Calculated properties

[DFT-HSE06] TlCu2InCl6 (space group R-3), -1.5% uniaxial strain along [11-20]: volume = 28.5 Å³/atom
[PET-OMat-S (machine-learned potential)] Co2In (space group P63/mmc): volume = 14.1 Å³/atom
[DFT-r2SCAN] Mo10Si6C (space group P-31m): volume = 13.8 Å³/atom
[DFT-PBEsol] InAl2 (space group P-3m1), ε_biax = -2% in the (0001) plane: volume = 19.0 Å³/atom
[PBEsol+D3(BJ)-ATM] MoPt4 (space group I4/mmm): volume = 14.7 Å³/atom
[DFT-PBEsol] Pd: volume = 14.6 Å³/atom; vs measured: volume = 14.71 Å³/atom (diffraction)
[DFT-r2SCAN] La2Pd2In (space group P4/mbm): volume = 24.9 Å³/atom
[PET-MAD-S 1.6 (machine-learned potential)] Mo2O3 (space group R-3c), -1% uniaxial deformation along [11-20]: volume = 10.4 Å³/atom
[DFT (LDA)] NiO2 (space group P63mc): volume = 9.3 Å³/atom
[DFT-HSE06] ordered SrZr0.5Hf0.5O3 (space group C2/m): volume = 13.8 Å³/atom
[DFT-HSE06] CsTlCu2Cl4 (space group I222) (remark: doubtful: it relaxed to a cell whose proportions differ from the given one's by over 8%): volume = 33.4 Å³/atom
[DFT-HSE06] Ni8AuInSn2 (space group P3m1): volume = 13.4 Å³/atom